Calculated properties

tetragonal Ge$_3$CdS$_2$Te$_2$ [P4/mmm, #123] / PET-MAD-S 1.6 (machine-learned potential) / energy of formation -0.12 eV/atom
orthorhombic Au$_3$Cl$_2$Br [Immm, #71] / PBE / energy of formation 0.14 eV/atom
TaSiC2 [P3m1] / PBEsol / energy of formation 0.36 eV/atom
orthorhombic CrRuAs$_2$ [Pmc2$_1$, #26] / PBEsol / energy of formation -0.23 eV/atom
monoclinic CoPtNi$_2$Si$_4$ [Pm, #6] / LDA / energy of formation -0.66 eV/atom
cubic ordered InSb$_{0.75}$P$_{0.25}$ [P$\bar{4}$3m, #215] / LDA / energy of formation -0.09 eV/atom
HfSnO4 [R-3m] / PBE / energy of formation -2.52 eV/atom
NiAs-type CrSb [P6$_3$/mmc, #194] / MACE-MPA-0 (machine-learned potential) / energy of formation 0.09 eV/atom; vs measured: formation enthalpy = -6 kJ/mol (give or take 0.028, at 298 K, by direct synthesis calorimetry)
rhombohedral WSiC$_2$ [R3m, #160] / PBE / energy of formation 0.28 eV/atom
tetragonal Ti$_7$Cu$_3$Al$_4$ [P4mm, #99] / MACE-MPA-0 (machine-learned potential) / energy of formation -0.27 eV/atom
Li2PtSb [F-43m] / PET-OMAD-S (machine-learned potential) / energy of formation -0.67 eV/atom
monoclinic Na$_2$ScCoF$_7$ [C2/m, #12] / PBE+U / energy of formation -3.31 eV/atom